We ran HSE06 on Sc3RhAl3Sn2 in P-62m and found that its density of states within about 0.2 eV of the Fermi level is 0.250 states/eV per atom.

We ran PBEsol on TiN in Pm-3m (remark: doubtful: two programs disagree under PBEsol) and found that its density of states within about 0.2 eV of the Fermi level is 0.730 states/eV per atom.

When Ni4InSb in C2/m is calculated with SOGGA11, the density of states within about 0.2 eV of the Fermi level is 0.820 states/eV per atom.

When NbRh2Pd in P4/mmm is calculated with WC, the density of states within about 0.2 eV of the Fermi level is 0.750 states/eV per atom and the mean Fermi velocity is 3.437 10⁵ m/s.

We ran PBEsol on Hf2ZnN in R-3m (-2.4% biaxial strain in the (0001) plane) and found that its density of states within about 0.2 eV of the Fermi level is 0.462 states/eV per atom, its mean Fermi velocity is 4.293 10⁵ m/s, its energy relative to the unstrained cell is 16.12 meV/atom and its mean in-plane stress, positive in tension is -7.149 GPa.

We ran LDA (VWN) on B19 MoPt (+1.2% shear strain between [010] and [001]) and found that its density of states within about 0.2 eV of the Fermi level is 0.751 states/eV per atom and its mean Fermi velocity is 3.667 10⁵ m/s.

When TiTa2Nb3 in P4/mmm (+1.5% uniaxial strain along [110]) is calculated with HSE06, the density of states within about 0.2 eV of the Fermi level is 1.401 states/eV per atom, the energy relative to the unstrained cell is 1.350 meV/atom and the uniaxial stress, positive in tension is 1.285 GPa.

When Cd2HfZn3 in P4/mmm is calculated with mBEEF, the density of states within about 0.2 eV of the Fermi level is 0.292 states/eV per atom.

We ran revTPSS on PtPd in P6_3/mmc and found that its density of states within about 0.2 eV of the Fermi level is 1.832 states/eV per atom and its mean Fermi velocity is 3.037 10⁵ m/s.

We ran PBEsol on CrPt2Ni2 in C2/m (remark: not the ground state) and found that its density of states within about 0.2 eV of the Fermi level is 1.149 states/eV per atom, its spin polarisation near the Fermi level is 21.14 %, its shear modulus (Hill average) is 114.7 GPa, its Young's modulus (Hill average) is 298.0 GPa, its largest spin moment on one atom is 0.787 μB and its Poisson's ratio (Hill average) is 0.298.

We ran PBEsol on LaIn3 in I4/mmm and found that its density of states within about 0.2 eV of the Fermi level is 0.737 states/eV per atom, its mean Fermi velocity is 5.447 10⁵ m/s, its Drude plasma energy (mean over directions) is 5.333 eV, its Drude plasma energy (in the basal plane) is 5.205 eV, its Drude plasma energy (along c) is 5.580 eV and its resistivity times mean free path, ρλ (mean over directions) is 11.53 10⁻¹⁶ Ω m².

We ran PBEsol+SOC on CuGeAsSe in R3m and found that its density of states within about 0.2 eV of the Fermi level is 0.165 states/eV per atom and its mean Fermi velocity is 4.146 10⁵ m/s.

When Ti2Ga in Immm is calculated with PBEsol+SOC, the density of states within about 0.2 eV of the Fermi level is 0.755 states/eV per atom and the mean Fermi velocity is 2.614 10⁵ m/s.

We ran HSE06 on Ti2VGeSi5 in C2 and found that its density of states within about 0.2 eV of the Fermi level is 0.259 states/eV per atom.

We ran N12-SX on MoNiSn in P6_3/mmc and found that its density of states within about 0.2 eV of the Fermi level is 0.669 states/eV per atom.

We ran SCAN on TiNbV4 in F-43m and found that its density of states within about 0.2 eV of the Fermi level is 1.866 states/eV per atom.

When AgAsSe in P-3m1 is calculated with LDA, the density of states within about 0.2 eV of the Fermi level is 0.400 states/eV per atom.

When MgTi2Sn in P4/mmm (on the lattice of MgSc2Sn) is calculated with PBEsol (remark: doubtful), the density of states within about 0.2 eV of the Fermi level is 1.353 states/eV per atom, the mean Fermi velocity is 2.279 10⁵ m/s and the largest spin moment on one atom is 0.000 μB.

When NbCo4Al in F-43m is calculated with WC, the density of states within about 0.2 eV of the Fermi level is 1.219 states/eV per atom.

We ran PBEsol+SOC on Au2In in Fd-3m (remark: doubtful) and found that its density of states within about 0.2 eV of the Fermi level is 0.462 states/eV per atom.

We ran SCAN on CsCl-type FeSi and found that its density of states within about 0.2 eV of the Fermi level is 0.162 states/eV per atom.

We ran PBEsol on Pd3Si2 in R-3m (+2.4% biaxial strain in the (0001) plane) and found that its density of states within about 0.2 eV of the Fermi level is 0.503 states/eV per atom and its mean in-plane stress, positive in tension is 5.117 GPa.

We ran BEEF-vdW on Ti4PtLi in P4/mmm and found that its density of states within about 0.2 eV of the Fermi level is 0.597 states/eV per atom.

We ran LDA on MoW3 in Immm (+2% biaxial strain in the (010) plane) and found that its density of states within about 0.2 eV of the Fermi level is 0.505 states/eV per atom, its mean Fermi velocity is 7.263 10⁵ m/s, its energy relative to the unstrained cell is 19.86 meV/atom and its mean in-plane stress, positive in tension is 9.951 GPa.

We ran optB88-vdW on Hf2IrNi3 in R-3m and found that its density of states within about 0.2 eV of the Fermi level is 0.775 states/eV per atom.

We ran PBEsol on TiW2NbC4 in Pmm2 and found that its density of states within about 0.2 eV of the Fermi level is 0.380 states/eV per atom, its shear modulus (Hill average) is 212.2 GPa, its Young's modulus (Hill average) is 527.8 GPa, its Poisson's ratio (Hill average) is 0.244, its longitudinal speed of sound in a polycrystal is 7.478 km/s and its transverse speed of sound in a polycrystal is 4.353 km/s.

We ran r2SCAN on ZrNb2CN2 in Imm2 and found that its density of states within about 0.2 eV of the Fermi level is 0.315 states/eV per atom, its Drude plasma energy (mean over directions) is 6.604 eV and its resistivity times mean free path, ρλ (mean over directions) is 9.136 10⁻¹⁶ Ω m².

When Ti4AuInN2 in P-6m2 is calculated with LDA, the density of states within about 0.2 eV of the Fermi level is 0.576 states/eV per atom.

We ran optB86b-vdW on WZnAl2 in I-4m2 and found that its density of states within about 0.2 eV of the Fermi level is 0.143 states/eV per atom.

When Mn3Sn in Pm-3m is calculated with r2SCAN (remark: not the ground state), the density of states within about 0.2 eV of the Fermi level is 1.078 states/eV per atom, the mean Fermi velocity is 3.283 10⁵ m/s, the spin polarisation near the Fermi level is -64.59 % and the largest spin moment on one atom is 3.842 μB. As measured, Mn3Sn (hexagonal, AB-stacked breathing kagome, P63/mmc) has an ordered moment of 3 μB (for Mn, neutron diffraction).

When IrRhZnAl in F-43m (-0.8% biaxial strain in the (110) plane) is calculated with optB88-vdW, the density of states within about 0.2 eV of the Fermi level is 0.259 states/eV per atom, the mean Fermi velocity is 8.899 10⁵ m/s, the energy relative to the unstrained cell is 2.149 meV/atom and the mean in-plane stress, positive in tension is -3.146 GPa.

When AlAu in Cm is calculated with HSE06, the density of states within about 0.2 eV of the Fermi level is 0.215 states/eV per atom.